Calculated properties

When Y3SbTe2 (C2/m) is calculated with PBEsol, the volume is 28 Å³ per atom. When HfTiC2 (R-3m) is calculated with r2SCAN+rVV10, the volume is 11 Å³ per atom. We ran r²SCAN on BeIr₂Si (Fm-3m) and found that its volume is 12 Å³ per atom. When zirconium oxysulfide (P2₁3) is calculated with r²SCAN, the volume is 16 Å³ per atom. When ZrOS (P213) is measured, the volume is 15.40 Å³/atom (diffraction). We ran PBE0 on calcium fluoride (Fm-3m) and found that its volume is 14 Å³ per atom. When it is measured, the volume is 13.59 Å³/atom (diffraction). We ran r2SCAN+rVV10 on Au₂SnY₂ (P4₂/mnm) and found that its volume is 23 Å³ per atom. When K2PtCl6-type rubidium hexachlorozirconate is calculated with r2SCAN+rVV10, the volume is 28 Å³ per atom. In the lab, Rb2ZrCl6 (Fm-3m) shows a volume of 29.29 Å³/atom (diffraction). When O₂₁Si₆Sr₇Zr (R-3) is calculated with r²SCAN, the volume is 15 Å³ per atom. When NdSb (Fm-3m) is calculated with r2SCAN+rVV10, the volume is 32 Å³ per atom. When it is measured, the volume is 31.54 Å³/atom (diffraction). When CaRh3P2 (C2/m) is calculated with r²SCAN, the volume is 15 Å³ per atom. We ran r2SCAN+rVV10 on Cu₂MgSSe₃Si (Cm) and found that its volume is 21 Å³ per atom. We ran r²SCAN on G-type lanthanum disilicate and found that its volume is 14 Å³ per atom. Measurements on La2Si2O7 (P-1) find a volume of 13.17 Å³/atom (diffraction).